formula	symmetry	system	method	remark	result	observed
GeIn2Te4	R-3m	-	PET-OMat-S (machine-learned potential)	doubtful: it includes the strain energy of another functional's geometry	formation energy from the elements -0.20 eV per atom	-
ScInGa₂O₆	No. 146	-	GGA-PBE	-	cell parameter a 5.270 Å; c 13.99 Å; ρ 5.851 g/cc; average distance from each atom to its closest neighbor 1.987 Å; mean nearest-neighbour (NN) distance of gallium for a coordination number of 6 2.053 Å	-
ZrTiSe₂Te₂	No. 6	2D sheet, 3 layers thick	optB86b-vdW	doubtful	DOS within ~0.2 eV of EF 0.292 states/eV per atom	-
(112̄0) Cd₂SSe surface	No. 166	3.9 Å thick	r²SCAN	-	VBM depth below vacuum 5.52 eV	-
(101̄0) SrCu₄As₂ surface	No. 166	4.9 Å thick	LDA	doubtful: it includes the strain energy of another functional's geometry	surface energy per unit area 1.41 J/m2	-
(112̄0) CsNaCl₂ surface	No. 166	6.7 Å thick	SCAN	doubtful: it includes the strain energy of another functional's geometry	surface energy per unit area 0.21 J/m2	-
CdSe	Fm-3m	(001) surface, 8.5 Å film	GGA-PBEsol	-	vacuum work function 5.04 eV	-
(112̄0) InGaAlP₃ surface	No. 156	4.0 Å thick	HSE06@PBE	-	calculated direct gap Eg,dir 2.793 eV	-
Mn	Fm-3m	-	PET-MAD-S 1.6 (machine-learned potential)	-	atomic volume 10.5 Å3/atom	Mn (I-43m): volume = 12.20 Å³/atom (diffraction)
Cd₅Se₄Te	No. 22	-	HSE06@PBE	-	calculated Eg 1.05 eV	CdSe0.8Te0.2 (alloy, P63mc): band gap = 1.56 eV (film, optical absorption)
CrMnB₈	No. 12	-	MACE-MPA-0 (machine-learned potential)	without LO-TO splitting	highest Γ-point phonon frequency 859 1/cm	-
CdHg₃Te₄	No. 215	-	r²SCAN	-	cell parameter a 6.576 Å	-
hafnium nitride	No. 194	nitrogen-site sulfur (S_N), -3% biaxial strain in the (0001) plane, 1/18 doping	GGA-PBE	-	DOS within ~0.4 eV of EF 0.297 states/eV per atom	-
Si₃C₅	No. 8	2D sheet, 2 layers thick	rev-vdW-DF2	-	energy of cleavage 0.45 J/m2	-
zinc-blende TiC	F-43m	(110) surface, 8.3 Å film	GGA-PBEsol	-	surface energy per unit area 2.06 J/m2	TiC (Fm-3m): mean surface energy = 1.19 J/m² (face)
BiSbTe3	P21/m	sheet, 1 layer	r2SCAN+D3(BJ)	-	CBM depth below vacuum 4.14 eV	-
AlIn3As4	P-43m	-	PET-OMAD-S (machine-learned potential)	-	Hill shear modulus 26.70 GPa; Hill-averaged Young's modulus 69.28 GPa; ΔE_mix vs. F4̄3m InAs and F4̄3m AlAs 8.077 meV atom⁻¹; ν_VRH 0.297; theoretical Vickers hardness (Hv, empirical model) 4.032 GPa; speed of sound (longitudinal, polycrystalline) 4.221 km s⁻¹	-
WMo₂S₃Se₃	-	2D sheet	MACE-MPA-0 (machine-learned potential)	-	formation energy from the elements -0.75 eV per atom	-
B1 barium sulfide	-	-	AM05	-	highest Gamma-point phonon wavenumber of the calculated cell 172.2 1/cm	-
zinc-blende SiGe	-	neutral vacant germanium site (Va_Ge), Ge-rich limit, 54-atom supercell	r2SCAN+rVV10	doubtful	defect formation enthalpy ΔHf 3.40 eV	-
(001) C54-titanium disilicide surface	-	10.7 Å thick	PET-OMat-S (machine-learned potential)	-	surface energy per unit area 1.71 J/m2	-
Na₃OCl	No. 221	-	GGA-PBEsol	-	total (electronic + ionic) dielectric constant 17.0	-
(110) TaNbC₂ surface	No. 123	8.9 Å thick	r²SCAN	-	vacuum work function 3.41 eV	-
VTaO4	Cmmm	neutral V-on-Ta antisite, 24-atom cell, from the pure elements	GGA-PBE	-	defect formation enthalpy ΔHf 0.86 eV	-